Computed values

When alpha-sodium vanadium trioxide (C2/c) is calculated with HSE06+D3, the computed least direct gap is 5.04 eV. Measurements on it find a band gap of 3.1 eV (powder, 295 K, diffuse reflectance).
When Cs2Cd3Te4 (Ibam) (cell and ions relaxed in r2SCAN+rVV10) is calculated with CAM-B3LYP, the computed least direct gap is 4.91 eV. As measured, it has a band gap of 2.45 eV (direct).
We ran DFT (PBE) on Ba2TbNbO6 (I4/m) (remark: 4f levels left out) and found that its computed least direct gap is 3.13 eV.
We ran PBE+D3 on rhombohedral bismuth(III) iodide (R-3) and found that its computed least direct gap is 2.39 eV. Experimentally, it has a smallest direct gap of 1.96 eV (single crystal, spectroscopic ellipsometry).
We ran vdW-DF2 on Rb2Cu2TiS4 (P42/mcm) and found that its computed least direct gap is 1.77 eV.
When matlockite-type bismuth(III) oxybromide is calculated with B3LYP (remark: it relaxed far from the starting structure), the computed least direct gap is 4.03 eV. Experimentally, it has a smallest direct gap of 3.0 eV (293 K, optical absorption).
When rhombohedral tetraboron carbide (r2SCAN-optimized structure) is calculated with hybrid DFT (HSE06), the computed least direct gap is 2.55 eV. Experimentally, it has a band gap of 2.09 eV (boron carbide, exact stoichiometry not stated; later revised value).
We ran r²SCAN0 on columbite cobalt(II) niobate and found that its computed least direct gap is 4.97 eV.
We ran r²SCAN0 on Cs2ZnGe3Se8 (P2_12_12_1) and found that its computed least direct gap is 3.37 eV. When it is measured, the band gap is 2.31 eV (orthorhombic).
When hexagonal Na3Sb (P63/mmc) (on the r2SCAN+rVV10 structure) is calculated with G₀W₀@r²SCAN, the computed least direct gap is 1.49 eV. When Na3Sb (P63/mmc) is measured, the band gap is 1.1 eV (α).
We ran hybrid DFT (HSE06) on wurtzite-stannite copper cadmium germanium sulfide (Pmn2_1) and found that its computed least direct gap is 1.72 eV. Experimentally, Cu2CdGeS4 (Pmn21) has a band gap of 2.0 eV (wurtz-stannite, 300 K, average or recommended value).
When Tl2Hg3S4 (C2/c) (on the r2SCAN+rVV10 structure) is calculated with G₀W₀@PBE, the computed least direct gap is 2.36 eV.
We ran G₀W₀@r²SCAN on Li2Mo2O5(SeO3)2 (Pmn2_1) (r2SCAN-optimized structure) and found that its computed least direct gap is 4.68 eV.
When natrotantite (Na2Ta4O11) (r2SCAN-optimized structure) is calculated with G₀W₀@r²SCAN, the computed least direct gap is 5.51 eV. Measurements on Na2Ta4O11 (R-3c) find a smallest direct gap of 4.5 eV (powder, UV-vis diffuse reflectance).
When cubanite (CuFe2S3) (Pnma) is calculated with OFR2, the computed least direct gap is 0.48 eV.
We ran PBE+D3 on Bi2Fe4O9 (Pbam) (remark: D3 may have made this false) and found that its computed least direct gap is 0.67 eV. Experiment gives Bi2Fe4O9 (Pbam) a smallest direct gap of 2.8 eV (film, optical).